We ran PBEsol on trigonal Zr₃TaSn₂ [P3̄m1] and found that its bulk modulus K is 130 GPa.

We ran SevenNet-0 (machine-learned potential) on triclinic CoPd₂Sb₈ [P1̄] (remark: doubtful: it relaxed to a cell whose proportions differ from the given one's by over 8%) and found that its bulk modulus K is 70 GPa.

We ran r2SCAN on rhombohedral PtAuSn₆ [R3̄] and found that its bulk modulus K is 67 GPa.

We ran PBEsol on SrAu3Sn [P4/nmm] and found that its bulk modulus K is 74 GPa.

When monoclinic SrCr₂O₅ [P2₁/m] is calculated with PBEsol, the bulk modulus K is 70 GPa.

When rhombohedral V₃Re₄ [R3̄] is calculated with PET-OMAD-S (machine-learned potential), the bulk modulus K is 288 GPa.

We ran MACE-MPA-0 (machine-learned potential) on rhombohedral ordered In₀.₈Al₀.₂Sb₀.₈As₀.₂ [R3m] and found that its bulk modulus K is 44 GPa.

We ran MACE-MPA-0 (machine-learned potential) on orthorhombic EuIn₂ [Imma] and found that its bulk modulus K is 37 GPa.

We ran SevenNet-l3i5 (machine-learned potential) on AuIn3P2Te2 [P-4m2] and found that its bulk modulus K is 46 GPa.

We ran EAM (force field) on trigonal Pt₂Cu₇ [P3̄1m] and found that its bulk modulus K is 143 GPa.

We ran GFN1-xTB (tight binding) on monoclinic ordered Sn₀.₅Ge₀.₅Si₂N₄ [Pm] and found that its bulk modulus K is 142 GPa.

When ScHfYTi5 [Amm2] is calculated with MACE-MPA-0 (machine-learned potential), the bulk modulus K is 89 GPa.

When orthorhombic Au₄Mg₃ [Immm] is calculated with PBEsol, the bulk modulus K is 101 GPa.

We ran SevenNet-0 (machine-learned potential) on Mn4PtNi5 [C2/m] and found that its bulk modulus K is 127 GPa.

We ran rVV10 on trigonal ordered Si₀.₅Ge₀.₅O₂ [P3̄m1] and found that its bulk modulus K is 82 GPa.

When rhombohedral Rb₂K₂ZnBi₂ [R3̄m] (on the lattice of Cs2K2ZnBi2) is calculated with PET-OMat-S (machine-learned potential), the bulk modulus K is 8 GPa.

When cubic Ru₃Ga [Fm3̄m] is calculated with PET-OMat-S (machine-learned potential), the bulk modulus K is 232 GPa.

We ran MACE-MPA-0 (machine-learned potential) on In2MnSn2S6 [C2/m] and found that its bulk modulus K is 43 GPa.

We ran PBEsol on monoclinic Ba₂AlSnP [P2₁/m] and found that its bulk modulus K is 29 GPa.

When orthorhombic YbBr₂ [Pnnm] is calculated with MACE-MPA-0 (machine-learned potential) (remark: doubtful), the bulk modulus K is 29 GPa.

We ran PBEsol on tetragonal Al₂Se₃ [I4₁md] and found that its bulk modulus K is 26 GPa.

We ran r2SCAN on rhombohedral InTlF₆ [R3̄] and found that its bulk modulus K is 26 GPa.

When orthorhombic CrCuNi₂ [F222] is calculated with MACE-MPA-0 (machine-learned potential), the bulk modulus K is 164 GPa.

When tetragonal Co₄PtNi₄ [I4/mmm] is calculated with SevenNet-l3i5 (machine-learned potential), the bulk modulus K is 231 GPa.

We ran SevenNet-l3i5 (machine-learned potential) on rhombohedral RbLi₂SbCl₆ [R3̄] and found that its bulk modulus K is 14 GPa.

We ran rev-vdW-DF2 on rhombohedral C₅N₄ [R3c] and found that its bulk modulus K is 10 GPa. In experiments on it, the bulk modulus is 4.4 GPa (equation of state under compression).

When rhombohedral Ta₂Nb₂VC₅ [R3m] is calculated with MACE-MPA-0 (machine-learned potential), the bulk modulus K is 333 GPa.

We ran PET-OMAD-S (machine-learned potential) on orthorhombic ordered Sn₀.₃₇₅Si₀.₆₂₅ [Pmm2] and found that its bulk modulus K is 64 GPa.

When rhombohedral CaSnO₃ [R3̄] is calculated with AM05, the bulk modulus K is 123 GPa. Experiment gives CaSnO3 (GdFeO3-type perovskite, Pnma) a bulk modulus of 163 GPa (isothermal, from high-pressure compression).

When MoZn6 [Fm-3m] is calculated with PET-OMat-S (machine-learned potential), the bulk modulus K is 90 GPa.

When CrCo2B4 [Immm] is calculated with PET-OMat-S (machine-learned potential), the bulk modulus K is 305 GPa.

When monoclinic ordered In₀.₂Ga₀.₈As [Cm] is calculated with MACE-MPA-0 (machine-learned potential), the bulk modulus K is 59 GPa.